DFT results

PET-OMat-S (machine-learned potential) gives a (100)-oriented tetragonal Pd2AuGa2 surface (space group P4/mbm, no. 127) (10.7 Å film) a surface formation energy of 1.02 J m-2.

rev-vdW-DF2 gives tetragonal FeMoO4Cl (space group P4/nmm, no. 129) (remark: not the ground state) an average volume per atom of 17.1 Å³ per atom. In the lab, it shows a volume of 16.24 Å³/atom (diffraction).

HSE06 hybrid DFT gives tetragonal Cs2SnCl2I2 (space group I4/mmm, no. 139) a lattice constant a of 5.640 Å, a lattice constant c of 19.31 Å, a density of 3.834 g/cm3, a mean nearest-neighbor separation of 3.200 Å and a mean bond length at the Cl site for 2-fold coordination of 2.820 Å. Experimentally, it has a = 5.59, c = 18.898 Å.

r2SCAN meta-GGA predicts that neutral antisite As on the Pd sublattice in trigonal ZrPdAs (space group P31m, no. 157) (27-atom cell, from the pure elements) has a formation energy of 1.48 eV.

HSE06 hybrid DFT predicts that a neutral Al monovacancy (next to 5 Ni and 3 Ru) in trigonal RuNi2Al3 (space group P-3m1, no. 164) (36-atom cell, from the pure elements) (remark: doubtful: it includes the strain energy of another functional's geometry) has a formation energy of 2.81 eV.

HSE06 hybrid DFT predicts that a (10-10)-oriented hexagonal Y2Ir3Ga surface (space group P6_3/mmc, no. 194) (9.5 Å film) (remark: doubtful: it includes the strain energy of another functional's geometry) has a surface formation energy of 2.00 J m-2.

DFT (PBEsol) gives orthorhombic Mg2ZnNiO4 (space group Cmmm, no. 65) (remark: not the ground state) an average volume per atom of 9.3 Å³ per atom.

r²SCAN+D3(BJ)-ATM gives the (001) surface of SrNbO3 (space group Pnma) (8.5 Å film) a density of states within about 0.2 eV of the Fermi energy of 0.405 states/eV per atom.

MACE-MPA-0 (machine-learned potential) predicts that CaEuGeAs2 (space group Cm) has a bulk modulus of 46 GPa.

HSE06 hybrid DFT gives monoclinic Pb4SSe3 (space group P2_1/m, no. 11) a calculated band-gap energy of 0.79 eV.

r2SCAN meta-GGA predicts that neutral antisite As on the Se sublattice in a sheet of Te2As2Se (60-atom cell, from the pure elements) has a formation energy of 1.16 eV.

r2SCAN meta-GGA predicts that neutral antisite W on the Al sublattice (next to 9 Al and 3 W) in triclinic WAl5 (space group P-1, no. 2) (36-atom cell, W-rich) has a formation energy of 0.53 eV.